Calculated properties

Calculations on monoclinic TiHf2TaO8 [P2] with GGA-PBE yield a highest spin magnetic moment among all atomic sites of 0.509 μB.
With HSE03, we obtain for a sheet of VMoO5 (+1% uniaxial strain in its plane, at right angles to a shortest lattice vector) (remark: doubtful) a highest spin magnetic moment among all atomic sites of 0.644 μB.
With GGA-PBE, we obtain for LaMn2Pt2As6 [C2/c] a highest spin magnetic moment among all atomic sites of 2.760 μB.
With GGA-PBEsol, we obtain for cubic ErNi4Ag [F-43m] ((001)-plane biaxial strain: -1%) a highest spin magnetic moment among all atomic sites of 2.651 μB and an average of the two in-plane principal stresses (tension taken as positive) of -2.391 GPa.
With r²SCAN, we obtain for rhombohedral BiCr2SbO6 [R3] a highest spin magnetic moment among all atomic sites of 2.880 μB.
With GGA-PBE, we obtain for monoclinic lithium chromium oxide (LiCrO2) [C2/m] a highest spin magnetic moment among all atomic sites of 2.292 μB. Measurements on LiCrO2 (R-3m) find an ordered moment of 2.68 μB (for Cr, give or take 0.13).
With GGA-PBE, we obtain for tetragonal Ba2HfMnO6 [P4/mmm] (remark: not the ground state) a highest spin magnetic moment among all atomic sites of 2.803 μB.
With r²SCAN, we obtain for orthorhombic Fe3GeO5 [Pmn2_1] a highest spin magnetic moment among all atomic sites of 3.600 μB.
Calculations on trigonal SrCa3V2O9 [P-3m1] with r²SCAN yield a highest spin magnetic moment among all atomic sites of 0.000 μB.
With GGA-PBEsol, we obtain for ilmenite-type MnGeO3 [R-3] a highest spin magnetic moment among all atomic sites of 4.279 μB. When MnGeO3 (R-3) is measured, the ordered moment is 4.6 μB (for Mn, at 4.2 K, by neutron diffraction, on a powder).
Calculations on tetragonal CsMn4O8 [I4/m] with r²SCAN yield a highest spin magnetic moment among all atomic sites of 3.280 μB.
With PBEsol+U, we obtain for monoclinic HfVO4 [Cm] a highest spin magnetic moment among all atomic sites of 1.064 μB.
Calculations on an atomically thin sheet of MnBi2Te4 with PBE+U yield a highest spin magnetic moment among all atomic sites of 4.606 μB.
With GGA-PBEsol, we obtain for rhombohedral CuZn2O3 [R3] (5 GPa) a highest spin magnetic moment among all atomic sites of 0.462 μB.
Calculations on orthorhombic KSrCoO3 [Cmce] with r²SCAN yield a highest spin magnetic moment among all atomic sites of 2.800 μB.
Calculations on orthorhombic ZrCrCo [Amm2] with GGA-PBE yield a highest spin magnetic moment among all atomic sites of 0.450 μB.
Calculations on alpha-iron(III) fluoride ((0001)-plane biaxial strain: +3%) with PBE+U yield a highest spin magnetic moment among all atomic sites of 4.465 μB. In experiments on unstrained FeF3 (rhombohedral, R-3c), the ordered moment is 4.45 μB (for Fe, neutron diffraction).
With HSEsol, we obtain for cubic perovskite KMnF3 [Pm-3m] a highest spin magnetic moment among all atomic sites of 4.210 μB. Experiment gives it an ordered moment of 5.1 μB (perovskite, for Mn, neutron diffraction).
With r²SCAN, we obtain for rhombohedral Cs2LiCoF6 [R-3m] (remark: doubtful: the run may have ended in a false, metastable or unconverged electronic or spin state) a highest spin magnetic moment among all atomic sites of 3.114 μB.
With GGA-PBE, we obtain for orthorhombic MgCuO2 [Amm2] a highest spin magnetic moment among all atomic sites of 0.255 μB.
With GGA-PBEsol, we obtain for spinel iron chromium sulfide (10 GPa) a highest spin magnetic moment among all atomic sites of 2.605 μB. Experiment gives FeCr2S4 (Fd-3m) at ambient pressure an ordered moment of 4.2 μB (powder, for Fe, neutron diffraction).
With rev-vdW-DF2, we obtain for orthorhombic nickel tungstate (NiWO4) [Cmmm] (ferromagnetic (110) planes stacked antiferromagnetically) a highest spin magnetic moment among all atomic sites of 1.248 μB and a total energy minus that of the run with ferromagnetic starting moments of -34.20 meV per Ni atom. As measured, NiWO4 (P2/c) has an ordered moment of 2.25 μB (for Ni, by neutron diffraction, on a single crystal).
Calculations on NaLi2MnF6 [P21/c] with r²SCAN yield a highest spin magnetic moment among all atomic sites of 3.750 μB.
Calculations on Na2MnCl4 [Pbam] (+3% uniaxial strain along [001]) with r²SCAN yield a highest spin magnetic moment among all atomic sites of 4.448 μB.
Calculations on maricite-type AgMnVO4 with PBE+U yield a highest spin magnetic moment among all atomic sites of 4.600 μB.
Calculations on K2Fe6O7 [Pnnm] with PBE+U yield a highest spin magnetic moment among all atomic sites of 3.690 μB.
Calculations on tetragonal Pb2CrO4 [I4_1/acd] with r²SCAN yield a highest spin magnetic moment among all atomic sites of 2.400 μB.
With PBE+U, we obtain for trigonal V2OF5 [P3_2] a highest spin magnetic moment among all atomic sites of 1.850 μB.
With GGA-PBE, we obtain for triclinic Li2NiW2O8 [P-1] ((010)-plane biaxial strain: -1%) a highest spin magnetic moment among all atomic sites of 1.563 μB, an energy difference ΔE with respect to the unstrained lattice of 1.692 meV per atom and an average of the two in-plane principal stresses (tension taken as positive) of -2.293 GPa. Experiment gives Li2NiW2O8 (P-1) an ordered moment of 1.8 μB (for Ni, at 1.5 K, by neutron diffraction, on a powder).
With rVV10, we obtain for MnCl3 [R3] a highest spin magnetic moment among all atomic sites of 4.110 μB.
With GGA-PBEsol, we obtain for Ti3ReS8 [P-6m2] (at 0.5 GPa) a highest spin magnetic moment among all atomic sites of 0.177 μB.
Calculations on tetragonal Ba2VO3F [P4/nmm] with r²SCAN yield a highest spin magnetic moment among all atomic sites of 1.850 μB.